First-principles data

1. W₃Mn (Pm3̄n): PBE (remark: doubtful) E_f 0.08 eV per atom
2. Ru₂CoCu (Pmmm), ε_biax = -1.5% in the (001) plane: PBEsol (remark: doubtful) distance from cobalt to the furthest atom in its first coordination sphere 2.613 Å, lattice strain perpendicular to the (001) planes 1.829 %
3. NiCoC2O6 (R-3): LDA near-Fermi-level density of states (DOS, window half-width ≈ 0.2 eV) 0.642 states/eV per atom, highest spin magnetic moment among all atomic sites 2.556 μB
4. CrO₃ (Ama2), (010) biaxial strain, ε_∥ = +1.6%, ε_⊥ = 0: LDA strain energy per atom 1.856 meV per atom, average in-plane stress (σ_xx + σ_yy)/2 (tensile > 0) 1.432 GPa
5. MgYAuPb (F4̄3m): PET-OMat-S (machine-learned potential) (remark: without LO-TO splitting) top zone-centre optical mode 171 cm^-1
6. Hf₂ZrCrN₄ (Pmm2): r2SCAN (remark: doubtful: it includes the strain energy of another functional's geometry) E_f -1.67 eV per atom
7. bütschliite K₂CaC₂O₆, ε_biax = -1% in the (0001) plane: PET-OMAD-S (machine-learned potential) strain energy per atom 1.165 meV per atom, average in-plane stress (σ_xx + σ_yy)/2 (tensile > 0) -1.398 GPa
8. monoclinic HfO2 (P21/c), +2% biaxial strain in the (001) plane, other dimensions held: PBEsol harmonic average of the effective mass of holes over crystal directions 2.232 mₑ
9. Sc₂AlBiO₆ (R3), in the unit cell of Sc₂TiBiO₆: PBE mean NN distance 2.053 Å, average of the 6 shortest interatomic distances from the Al site 2.007 Å
10. InSb-I, ε_biax = -2% in the (111) plane: PBE unit-cell parameter a 6.574 Å, mass density 5.535 g/cc, mean NN distance 2.840 Å, shortest center-to-vertex distance in the Sb coordination polyhedron 2.840 Å, distance from antimony to the furthest atom in its first coordination sphere 2.867 Å, lattice strain perpendicular to the (111) planes 1.156 %; vs experiment: unstrained InSb (F-43m): density = 5.775 g/cm³ (298 K); unstrained InSb (zincblende, F-43m): a = 6.479 Å
11. KNaGa₂Te₄ (I422), uniaxial strain ε = -1% along [110]: PBEsol (remark: without LO-TO splitting) top zone-centre optical mode 224 cm^-1
12. RuNiCu₂Al₄ (Pmmm): PBE (remark: doubtful: it includes the strain energy of another functional's geometry) E_f -0.45 eV per atom
13. CaS₂ (I4/mmm): PBE0@PBE theoretical E_g (direct) 3.251 eV
14. TiSO₅ (Pnma), under 3 GPa pressure: PBEsol volume per atom 13.3 Å³ per atom; vs experiment: TiSO5 (Pnma) at ambient pressure: volume = 12.95 Å³/atom (298 K, diffraction)
15. MoCu₅ (P6₃22): PET-MAD-S 1.6 (machine-learned potential) volume per atom 12.3 Å³ per atom
16. PtCdSb₃ (I4mm): PBE+D3(BJ) volume per atom 22.8 Å³ per atom